First-principles data

At the HSEsol level, TiAgLaO$_4$ (space group P4/nmm) shows a calculated electronic band gap of 3.01 eV.
At the DFT-PBEsol level, PtPb2 (space group I4/mcm) shows a calculated electronic band gap of 0.00 eV.
According to GW (G0W0 from r2SCAN), vanadium(V) oxide (space group Pnma) has a calculated electronic band gap of 3.70 eV. Experiment gives V2O5 (Pmmn) a band gap of 2.2 eV.
According to r2SCAN+rVV10, C15 Ir$_2$Y has a calculated electronic band gap of 0.00 eV. In the lab, Ir2Y (Fd-3m) shows a band gap of 0 eV (a metal, no gap).
At the r2SCAN+U level, MoLiO$_3$ (space group Cc) shows a calculated electronic band gap of 0.38 eV.
At the r2SCAN+rVV10 level, NaH8BC4O4 (space group C2/c) shows a calculated electronic band gap of 4.90 eV.
According to DFT-HSE06, ScGaO3 (space group P63cm) has a calculated electronic band gap of 4.99 eV.
At the DFT-HSE06 level, Mg8Hg3MoS12 (space group P1) shows a calculated electronic band gap of 1.17 eV.
At the DFT-r2SCAN level, SnHf$_4$C$_3$ (space group P6$_3$/mmc) shows a calculated electronic band gap of 0.00 eV.
At the G0W0 with spin-orbit coupling level, cubic BaZrO3 (space group Pm-3m) shows a calculated electronic band gap of 5.12 eV. Experimentally, BaZrO3 (Pm-3m) has a band gap of 5.3 eV (cubic perovskite).
At the DFT-HSE06 level, Al$_8$Ag$_7$KO$_{16}$ (space group P$\bar{6}$m2) shows a calculated electronic band gap of 2.79 eV.
At the DFT-HSE06 level, GaInZn$_2$O$_5$ (space group P6$_3$/mmc) shows a calculated electronic band gap of 3.10 eV. In the lab, it shows a band gap of 3.16 eV (powder, diffuse reflectance).
According to DFT-HSE06, Ga$_4$SbP$_3$ (space group Amm2) has a calculated electronic band gap of 0.86 eV.
At the r2SCAN+rVV10 level, CsLuHgTe3 (space group Cmcm) shows a calculated electronic band gap of 1.25 eV.
At the DFT-HSE06 level, stannite SnCdAg$_2$S$_4$ shows a calculated electronic band gap of 1.31 eV.
At the DFT-HSE06 level, Zn2Sb2O7 (space group C2/c) shows a calculated electronic band gap of 3.40 eV.
At the DFT-r2SCAN level, KGd(CO3)2 (space group Pmc21) shows a calculated electronic band gap of 3.93 eV.
At the DFT-r2SCAN level, Pd$_2$BaGeAs (space group I4/mmm) shows a calculated electronic band gap of 0.00 eV.
According to DFT-HSE06, Ga$_9$As$_8$N (space group P1) has a calculated electronic band gap of 0.73 eV.
At the DFT-r2SCAN level, quadruple perovskite Mn$_4$Cu$_3$CeO$_{12}$ shows a calculated electronic band gap of 0.00 eV.
At the DFT-HSE06 level, AlCuOS (space group P2$_1$/c) shows a calculated electronic band gap of 2.35 eV.
At the DFT-HSE06 level, Sc$_6$SiS$_4$ (space group Cmcm) shows a calculated electronic band gap of 0.00 eV.
At the DFT-r2SCAN level, Pt$_2$Tb$_3$Si$_3$ (space group Cmcm) (remark: 4f levels left out) shows a calculated electronic band gap of 0.00 eV.
At the DD-r2SCANH level, LiC$_5$O$_4$NH$_8$ (space group P1) shows a calculated electronic band gap of 9.40 eV.
According to DFT-HSE06, In$_5$P$_3$Te$_3$ (space group Cm) has a calculated electronic band gap of 0.99 eV.
At the r2SCANh level, TiGe11N16 (space group Pm) shows a calculated electronic band gap of 3.69 eV.
According to DFT-PBEsol, BaAl5 (space group P6/mmm) has a calculated electronic band gap of 0.00 eV.
According to DFT-HSE06, RuCa$_{35}$N$_{12}$Te$_{18}$ (space group P1) has a calculated electronic band gap of 1.85 eV.
According to DD-RSH-CAM, CaAlSiO4F (space group C2/c) has a calculated electronic band gap of 9.62 eV.
At the HSE06+D3 level, TaTe$_7$S$_{16}$ (space group R$\bar{3}$m) shows a calculated electronic band gap of 0.00 eV.
At the an optimally tuned hybrid with spin-orbit coupling level, AlInNa$_2$Te$_4$ (space group I$\bar{4}$) shows a calculated electronic band gap of 2.98 eV.
According to r2SCAN+rVV10, Sc4HgS2 (space group Cmcm) has a calculated electronic band gap of 0.00 eV.